[GGA-PBEsol] LiSc [P4/nmm, No. 129]: unit cell dimension a = 3.164 angstrom, lattice constant c = 17.58 angstrom, mass per unit volume = 1.959 g/cc, mean nearest-neighbour (NN) spacing = 3.085 angstrom, minimum interatomic distance = 3.007 angstrom
[PBE+D3(BJ)] TiSn2SSe5 [Cm, No. 8]: formation energy from the elements = -0.58 eV/atom
[SCAN] NbWS2Se2 [P-6m2, No. 187], antimony incorporated on the sulfur sublattice, 25% Sb: density of states N(E) averaged over approximately EF ± 0.4 eV = 0.354 states/eV per atom
[GGA-PBEsol] CoAgAl2 [P4/mmm], (110) surface, 8.1 Å film: density of states N(E) averaged over approximately EF ± 0.2 eV = 0.499 states/eV per atom
[MACE-MPA-0 (machine-learned potential)] AgBiCrMoO8 [I-4]: highest Gamma-point phonon wavenumber of the calculated cell = 834.2 cm⁻¹, AgBiCr2O8–AgBiMo2O8 mixing energy (I-4 endmembers as reference) = -5.731 meV atom⁻¹
[GGA-PBEsol] MgZr2O5 [Cmcm, No. 63], (0 0 1) surface, 15.6 Å film: surface energy per unit area = 1.63 J m⁻²
[DFT-LDA] beta-TaNO [P2_1/c, No. 14]: calculated widest gap in the density of states around EF = 1.872 eV, calculated highest occupied to lowest unoccupied eigenvalue gap = 1.872 eV; vs experimental value: band gap 2.37 eV (powder, optical)
[PET-OMat-S (machine-learned potential)] Zn2STe [P3m1], (11-20) surface, 8.1 Å film: surface energy per unit area = 0.12 J m⁻²